First-principles data

AgCoCl3 (space group No. 15)
functional: r2SCAN+U+rVV10
electron density of states mass: 6.8 m_e
effective density of conduction states at 300 K: 4.4e+20 per cm³
distance to the next conduction band of its spin: 0.00 eV
hole mass: 3.7 m_e
hole density of states mass: 6.7 m_e
effective density of valence states at 300 K: 4.3e+20 per cm³

LiLuP2S6 (space group No. 15)
functional: HSE06
computed least direct gap: 4.02 eV
computed band gap with spin-orbit coupling: 3.79 eV

Y2RuPd (space group P4/mmm)
functional: r2SCAN
resistivity times mean free path along worst axis: 14.6 ×10⁻¹⁶ Ω m²

HfPd2Au (space group No. 123)
functional: r2SCAN
absorption of a small sphere in water (400 to 700 nm): 12 μm²/μm³
absorption of a small sphere in water (700 to 1350 nm): 6.5 μm²/μm³

La2MgPt3Sn4 (space group No. 115)
functional: r2SCAN
field gradient Vzz (La): 6.89 ×10²¹ V/m²
field gradient's asymmetry (La): 0.04
quadrupole coupling size (La): 34.3 MHz
highest NQR line (La): 7.36 MHz
field gradient Vzz (Mg): -0.80 ×10²¹ V/m²
field gradient's asymmetry (Mg): 0.00

C15H20Cl2N2Ru (space group No. 2)
functional: HSE06
computed least direct gap: 3.63 eV
computed band gap with spin-orbit coupling: 3.58 eV

Ti2AuZn3 (space group No. 69)
functional: r2SCAN
mean Bader basin volume (Ti): 11.5 Å³
mean Bader basin volume (Au): 23.3 Å³
mean Bader basin volume (Zn): 15.6 Å³

Ag3In2Sn2 (space group No. 12)
functional: r2SCAN
plasma frequency: 5.60 eV
rms Fermi velocity: 9.31 ×10⁵ m/s
resistivity times mean free path: 16.0 ×10⁻¹⁶ Ω m²
lowest plasma frequency: 5.30 eV
highest plasma frequency: 5.88 eV
resistivity times mean free path along best axis: 14.4 ×10⁻¹⁶ Ω m²

SbH3F8 (space group P21)
functional: r2SCAN+rVV10
field gradient Vzz (Sb): 18.6 ×10²¹ V/m²
field gradient's asymmetry (Sb): 0.17
quadrupole coupling size (Sb): 244 MHz
highest NQR line (Sb): 72.7 MHz

Ga2V2O7 (space group C2/c)
functional: r2SCAN+U shifted to the HSE06 gap
refractive index at long wavelengths: 2.20
electronic permittivity: 4.83
refractive index at 589 nm: 2.48
birefringence at long wavelengths: 0.549
birefringence at 589 nm: 1.058
onset of direct absorption at 1 per μm: 2.46 eV

La2Ni3RuGa4 (space group No. 115)
functional: r2SCAN
electrons per atom (filled shells, La 5d): 2.1
band centre from the Fermi level (filled shells, La 5d): -2.64 eV
electrons per atom (filled shells, La 4f): 0.2
band centre from the Fermi level (filled shells, La 4f): -1.61 eV
electrons per atom (filled shells, Ni 3d): 8.9
band centre from the Fermi level (filled shells, Ni 3d): -1.79 eV

LuPbH (space group No. 187)
functional: r2SCAN
interband ε2 (3 eV): 20
interband ε2 (5 eV): 6.2

Gd(SH)S (space group No. 11)
functional: HSE06
computed band gap: 3.1 eV

Co4PdIn5 (space group P4/mmm)
functional: r2SCAN
mean Bader charge (Co): -0.28 e
mean Bader charge (Pd): -0.60 e
mean Bader charge (In): 0.34 e

hexagonal cadmium(II) telluride
functional: r2SCAN+rVV10
gap slope with pressure: 76.4 meV/GPa
computed gap slope with log volume: -3.24 eV
computed least direct gap slope with log volume: -3.24 eV
hydrostatic bulk modulus: 42.3 GPa
measured: CdTe (zincblende, F-43m): pressure slope of the gap = 80 meV/GPa (direct gap), bulk modulus = 42 GPa (powder, high-pressure XRD)

C18H36N8O8S2 (space group No. 2)
functional: r2SCAN+rVV10
distance to the next valence band: 0.00 eV